DFT results

orthorhombic As₅Ga₆InP₂ (space group No. 44) | r2SCAN50 | calculated max. energy gap near EF: 3.608 eV | calculated occupied-unoccupied gap: 3.608 eV
perovskite strontium metagermanate | HSE06 | calculated max. energy gap near EF: 2.080 eV | calculated occupied-unoccupied gap: 2.080 eV; vs experimental value: band gap 2.7 eV (cubic perovskite)
beta-beryllium monoxide | DD-RSH-CAM | calculated max. energy gap near EF: 11.61 eV | calculated occupied-unoccupied gap: 11.61 eV; vs experimental value: BeO (wurtzite, P63mc): band gap 10.6 eV
rhombohedral Al₃O₇P (space group No. 160), neutral oxygen vacancy (3-fold site), 33-atom cell | DD-r2SCANH | calculated max. energy gap near EF: 6.715 eV | calculated occupied-unoccupied gap: 6.715 eV
trigonal F₆In₂Zr (space group No. 164) | rSCAN | calculated max. energy gap near EF: 3.378 eV | calculated occupied-unoccupied gap: 3.378 eV
monoclinic CuO₈P₂Sr₂ (space group No. 12), neutral oxygen vacancy (site 1 of 3), 26-atom cell | r2SCAN+D3(BJ) (remark: not the ground state) | calculated max. energy gap near EF: 2.660 eV | calculated occupied-unoccupied gap: 0.930 eV
Zr4S7Se, I substituting for S (site 3 of 3) in a sheet, 1 in 21 | HSE06 | calculated max. energy gap near EF: 1.719 eV | calculated occupied-unoccupied gap: 0.000 eV
Li5NbO5 (space group C2/c), neutral O vacancy (site 2 of 3), 44-atom cell | DD-r2SCANH | calculated max. energy gap near EF: 3.491 eV | calculated occupied-unoccupied gap: 3.449 eV
rhombohedral BBe₂F₂FrO₃ (space group No. 155), oxygen-site nitrogen, 1 in 12 | HSE12 (remark: doubtful) | calculated max. energy gap near EF: 4.383 eV
alpha-PbO2-type germanium(IV) oxide | evGW0@PBEsol | calculated max. energy gap near EF: 4.369 eV | calculated occupied-unoccupied gap: 4.369 eV; vs experimental value: GeO2 (rutile, P42/mnm): band gap 4.6 eV (single crystal, spectroscopic ellipsometry)
HfO2 (space group P42/nmc), Fe substituting for Hf, 12.5% Fe | r2SCAN (remark: doubtful) | calculated max. energy gap near EF: 1.609 eV; vs experimental value: undoped HfO2 (phase not stated): band gap 5.8 eV
Cd2ZnSSe2 (space group P3m1) | mBEEF | calculated max. energy gap near EF: 1.332 eV | calculated occupied-unoccupied gap: 1.332 eV
rhombohedral La₂O₆ScY (space group No. 146) | optPBE-vdW | calculated max. energy gap near EF: 3.960 eV | calculated occupied-unoccupied gap: 3.960 eV
wurtzite-derived Mg₂N₃P, phosphorus-site lead, 1 in 8 | mBEEF | calculated max. energy gap near EF: 3.289 eV | calculated occupied-unoccupied gap: 0.000 eV; vs experimental value: undoped Mg2N3P (Cmc21): optical gap 5.0 eV (at an unstated temperature, by diffuse reflectance spectroscopy)
monoclinic ordered Mg₀.₅Zn₀.₅S₀.₅Se₀.₅ (space group No. 6), selenium-site chlorine (site 4 of 4), 1 in 8 | HSE06 (remark: doubtful: the run may have ended in a false, metastable or unconverged electronic or spin state) | calculated max. energy gap near EF: 1.815 eV | calculated occupied-unoccupied gap: 0.000 eV | net spin magnetic moment per cell: 0.500 μB | largest atomic spin magnetic moment: 0.102 μB
rhombohedral AlGa₆N₇ (space group No. 160), gallium-site germanium (site 5 of 6), 16.7% Ge | HSE06 (remark: doubtful) | calculated max. energy gap near EF: 1.384 eV